At the HSE12 level, Co4 Mn1 (space group I4/m) shows a magnetization M of 2.35 μB per atom. At the r²SCAN level, Ir1 Mn3 Si1 (space group P2_13) shows a magnetization M of 2.38 μB per atom. According to r²SCAN, the (10-11) surface of Ta3Nb4Co6 (space group R-3m) (4.2 Å film) has a magnetization M of 0.57 μB per atom. According to PBEsol, Fe1 Ni5 Pd2 (100) (space group I4/mmm) (3.6 Å film) has a magnetization M of 0.91 μB per atom. According to PBEsol, hexagonal TbH3O3 (space group P63/m) has a magnetization M of 0.86 μB per atom. Experimentally, it has a net moment of 1.29 μB/atom (along c, by magnetisation measurements, on a single crystal). According to HSEsol, Fe1 Mn1 Si1 (space group P-62m) has a magnetization M of 1.75 μB per atom. According to HISS, Ti2VSe6 (space group C2/m) has a magnetization M of 0.17 μB per atom. At the HSE06 level, Cu3 Nb2 O8 (001) (space group P-1) (11.5 Å film) (remark: not the ground state) shows a magnetization M of 0.23 μB per atom. At the r²SCAN level, Ag1 Al1 Co2 (11-20) (space group P3m1) (4.0 Å film) shows a magnetization M of 0.99 μB per atom. According to MS-B86bl, Bi1 O3 V1 (space group Pnma) has a magnetization M of 0.40 μB per atom. According to PBEsol, RuCo2Ag (space group P3m1) has a magnetization M of 0.73 μB per atom. According to r²SCAN, Co2 Fe1 Ni2 Pt5 (110) (space group P2/m) (9.2 Å film) has a magnetization M of 1.15 μB per atom. At the PBEsol level, Co1 Cu2 Pt1 (100) (space group I4/mmm) (3.6 Å film) shows a magnetization M of 0.62 μB per atom. At the LDA level, Fe1 Pd3 (11-20) (space group R-3m) (5.4 Å film) shows a magnetization M of 0.99 μB per atom. At the PBEsol level, a (101) film of Fe6Co2N (about 8 Å thick (on the ordered crystal's own axes), with Cu for the outermost Co) shows a magnetization M of 1.74 μB per atom. At the LDA level, the (100) surface of PdCo2Ge2 (space group P4/mbm) (10.2 Å film) shows a magnetization M of 0.15 μB per atom. According to r²SCAN, a slab cut parallel to the (110) plane of Pd2 Ta1 Zn1 (about 8 Å thick, with Co for the outermost Pd) has a magnetization M of 0.33 μB per atom. According to r2SCAN+rVV10, the (110) surface of Mg4MnPd5 (space group P4/mmm) (6.4 Å film) (remark: not the ground state) has a magnetization M of 0.44 μB per atom. At the r²SCAN level, Co1 Fe3 Ni3 Pt1 (space group Pmm2) shows a magnetization M of 1.66 μB per atom. According to HSE06, Al1 Co1 F6 (10-10) (space group R-3) (4.3 Å film) has a magnetization M of 0.50 μB per atom. According to HSE12s, Co1 Cr3 Te8 (space group C2/m) has a magnetization M of 0.69 μB per atom. At the HSE06 level, Co1 Na3 O2 (100) (space group P4_2/mnm) (4.6 Å film) shows a magnetization M of 0.33 μB per atom. According to HSE06, Fe2 K1 Se3 (space group Cmcm) has a magnetization M of 0.83 μB per atom. According to PBEsol, C2 Eu1 (100) (space group I4/mmm) (3.8 Å film) has a magnetization M of 2.32 μB per atom.